Sn2Ge2SSe3 in Pm, sheet, 1 layer by rev-vdW-DF2 -> calculated direct band gap 1.159 eV
2H-AlP(11-20) surface, 5.8 Å film by PBE+D3 -> calculated direct band gap 1.518 eV [lab value: bulk AlP (phase not stated): smallest direct gap 3.62 eV (77 K)]
beta-TaNO(010) surface in P21/c, 7.6 Å film by WC -> calculated direct band gap 0.763 eV [lab value: bulk TaNO (P21/c): smallest direct gap 2.67 eV (powder, optical)]
C1 O3 Rb2 in P63/mcm by PBE0@PBE -> calculated direct band gap 6.459 eV
As2 Be1 Ge1(11-20) surface in R3m, 7.6 Å film by PBE+rVV10L -> calculated direct band gap 0.658 eV
diamond cubic Si in Fd-3m by HSE06@PBE -> calculated direct band gap 3.293 eV [lab value: smallest direct gap 3.4 eV (diamond, approximate)]
PbSnO2 in P4/nmm, sheet, 1 layer by HSE06@PBE -> calculated direct band gap 3.502 eV
In1 N3 Sc1 Y1(11-20) surface in P3m1, 6.7 Å film by PBE -> calculated direct band gap 0.903 eV
Al4 As1 P3(11-20) surface in R3m, 3.9 Å film by LDA -> calculated direct band gap 2.212 eV
Mg1 N2 Si1(11-20) surface in R3m, 4.6 Å film by HSE06@PBE -> calculated direct band gap 2.614 eV [lab value: Mg1 N2 Si1 (Pna21): smallest direct gap 6.35 eV (film, optical transmittance)]
Ga1 In1 Mg1 O4(11-20) surface in R3m, 6.8 Å film by PBE -> calculated direct band gap 1.687 eV
As2 Ga2 In3 P3 in R3m by HSEsol -> calculated direct band gap 0.821 eV
Br1 Ge2 N1 in Pmn21, sheet, 1 layer by HSE06@PBE -> calculated direct band gap 1.700 eV
SnGeTe2 in Cm, (010) surface, 4.3 Å film by HSE06 -> calculated direct band gap 1.060 eV
Hf1 S1 Se1 in P-3m1, sheet, 2 layers by HSE03 -> calculated direct band gap 2.159 eV
β-Ga2Se3 in Cc, (010) surface, 5.8 Å film by HSE06@PBE -> calculated direct band gap 2.543 eV [lab value: bulk Ga2Se3 (Cc): band gap 2.28 eV (optical absorption edge)]
As4 Ba3 Zn2(010) surface in C2/m, 9.0 Å film by optB86b-vdW (remark: doubtful: the gap is so narrow that the bands may be crossed or inverted) -> calculated direct band gap 0.292 eV
SnZnSi2O6 in C2/c by PBEsol -> calculated direct band gap 3.263 eV
AlPS4 in I-4, (100) surface, 8.3 Å film by HSEsol -> calculated direct band gap 3.192 eV
Lu1 O4 Ta1 in P2/c by PBEsol -> calculated direct band gap 4.268 eV
Ga2 Te3(010) surface in Cc, 12.9 Å film by HSE06@PBE -> calculated direct band gap 1.620 eV
fluorite CdF2(111) surface, 12.7 Å film by PBE0@PBE -> calculated direct band gap 6.142 eV [lab value: bulk CdF2 (Fm-3m): smallest direct gap 8.7 eV]
Pb2SeTe in R-3m by LAK -> calculated direct band gap 1.187 eV [lab value: PbSe0.5Te0.5 (alloy, Fm-3m): band gap 0.3 eV (300 K, optical gap)]
Ge1 Sb2 Se2 Te2 in R3m by LDA -> calculated direct band gap 0.323 eV